DFT results

- RuCo3Si8 (space group Cmmm, #65), -1.5% equibiaxial strain in (001): MACE-MPA-0 (machine-learned potential) V/N 13.3 Å³ per atom
- SnCoH3 (space group Cmcm, #63): DFT (PBE) V/N 11.1 Å³ per atom
- Zn2SSe (space group R3m, #160): DFT (PBE) V/N 21.9 Å³ per atom
- NbMoAl6 (space group P-6m2, #187): DFT-LDA V/N 15.0 Å³ per atom
- InN (space group F-43m, #216): PBE+SOC V/N 16.5 Å³ per atom; vs experiment: InN (P63mc): volume 15.39 Å³/atom (diffraction)
- Ga3AlN4 (space group P3m1, #156): SevenNet-0+D3(BJ) (machine-learned potential) V/N 11.2 Å³ per atom
- LuCo4Ni (space group P-6m2, #187): MACE-MPA-0 (machine-learned potential) V/N 13.5 Å³ per atom
- BaZrIn6 (space group P4/mmm, #123), uniaxial [001] strain of +1%: revPBE V/N 28.0 Å³ per atom